tetragonal TaNbN (space group P4/nmm)
functional: DFT-LDA
elastic stiffness c33: 445.3 GPa
elastic stiffness c44: 93.21 GPa
Poisson's ratio (Voigt–Reuss–Hill average): 0.312
longitudinal sound velocity v<sub>l</sub> (polycrystalline): 5.948 km s⁻¹
aggregate shear-wave velocity V<sub>S</sub>: 3.111 km s⁻¹
Debye temperature from elastic constants: 446.0 K

orthorhombic ordered Hf<sub>0.5</sub>Ti<sub>0.5</sub>B<sub>2</sub> (space group Pmmm)
functional: SevenNet-l3i5 (machine-learned potential)
remark: without LO-TO splitting
highest phonon wavenumber at q = 0 (without LO–TO splitting): 891 cm⁻¹

trigonal Pd<sub>2</sub>AuSbSn (space group P3m1)
functional: HSE06 hybrid DFT
calculated bandgap: 0.00 eV

zinc-blende GaN (space group F-43m), -2% biaxial strain in the (110) plane
functional: PBEsol+D3(BJ)
volume: 11.4 Å³/atom
measured: unstrained GaN (P63mc): volume 11.52 Å³/atom (diffraction)

Pb7Si3 (space group R3m)
functional: optB86b-vdW
E<sub>f</sub>: 0.47 eV per atom

monoclinic HfSnSe<sub>2</sub>Te<sub>2</sub> (space group C2/m)
functional: MS0
volume: 28.7 Å³/atom

monoclinic SrH<sub>2</sub>PbO<sub>2</sub>BrCl (space group Cm)
functional: HSE03
calculated bandgap: 4.25 eV

orthorhombic Zr<sub>2</sub>VB<sub>4</sub> (space group Immm), -2.4% (001) biaxial strain
functional: PET-OMAD-S (machine-learned potential)
volume: 10.5 Å³/atom